Computed values

Crystal & Space group & Case & Method & Result & experiment \\
\hline
Yb2PtB2O6 & P-1, triclinic & - & r2SCAN meta-GGA & size of the spin moment per ytterbium atom with spin-orbit interaction included 0.68 μB; size of the spin moment per platinum atom with spin-orbit interaction included 0.17 μB; net spin magnetisation including spin-orbit coupling 1.73 μB per formula unit & - \\
NiFe2Nb & P4/mmm, tetragonal & - & r2SCAN meta-GGA & σ_abs/V for a small spherical nanoparticle in water at λ = 400–700 nm 7.7 μm²/μm³; σ_abs/V for a small spherical nanoparticle in water at λ = 700–1350 nm 3.1 μm²/μm³ & - \\
NpAg3S4 & P2/c, monoclinic & Mössbauer hyperfine parameters of 237Np & r2SCAN meta-GGA & δIS (Np, rel. to NpAl2) -3 mm/s & - \\
phase II CsNO3 & - & - & r2SCAN meta-GGA & E above hull 0.0 meV per atom; E_coh 3.87 eV/atom; theoretical density 3.69 g cm⁻³ & density 3.66 g/cm³ (298 K) \\
FeV2O5 & Cmcm & - & r²SCAN+U shifted to the HSE06 gap & RI at 589 nm (along a) 2.39; real part of the refractive index for E ∥ b at 589 nm 0.11; refractive index at 589 nm for light polarized along c 1.98 & - \\
vlodavetsite (Ca2Al(SO4)2ClF2·4H2O) & - & - & r2SCAN meta-GGA & modulus of the chlorine nuclear quadrupole coupling e²Qq/h 6.86 MHz; highest Cl NQR frequency 3.43 MHz; electric field gradient (EFG) Vzz at fluorine nuclei 7.33 ×10²¹ V/m²; quadrupole asymmetry parameter for fluorine 0.00 & - \\
PaMnI6 & C2/m, monoclinic & - & r²SCAN+U+rVV10 & E above hull 30 meV per atom; theoretical density 5.41 g cm⁻³; heat of formation with spin-orbit effects included -0.974 eV/atom & - \\
SbS2 & C2/m & - & HSE06 hybrid DFT & calculated band-gap energy 1.35 eV & - \\
Cd2PdSr & Cmcm, orthorhombic & - & r2SCAN meta-GGA & maximum ρλ over the transport axes 26.0 ×10⁻¹⁶ Ω m² & - \\
Mn2Ge & I4/mmm, tetragonal & - & r2SCAN meta-GGA & elastic tensor component C11 134 GPa; elastic tensor component C12 63.6 GPa; elastic tensor component C13 45.6 GPa; elastic tensor component C33 196 GPa; elastic tensor component C44 37.7 GPa; elastic tensor component C66 83.6 GPa & - \\
Ga3Sr3Ge2 & Cmcm, orthorhombic & - & r2SCAN meta-GGA & orbital-resolved DOS at EF for Sr 4d (eV⁻¹ per Sr atom) 0.39; orbital-resolved DOS at EF for Ga 4s (eV⁻¹ per Ga atom) 0.034; orbital-resolved DOS at EF for Ga 4p (eV⁻¹ per Ga atom) 0.29; orbital-resolved DOS at EF for Ge 4s (eV⁻¹ per Ge atom) 0.029; orbital-resolved DOS at EF for Ge 4p (eV⁻¹ per Ge atom) 0.12 & - \\
CaNaPO4 & Cmcm, orthorhombic & - & r2SCAN meta-GGA & atomic volume 12.6 Å³/atom & CaNaPO4 (Pna21): volume 12.04 Å³/atom (diffraction) \\